Computed values

formula & symmetry & case & functional & volume [Å³/atom] & observed \\
\hline
cubic aluminum nitride & F$\bar{4}$3m & uniaxial strain ε = -0.5% along [111] & DFT (r2SCAN) & 10 & unstrained AlN (P63mc): volume 10.43 Å³/atom (diffraction) \\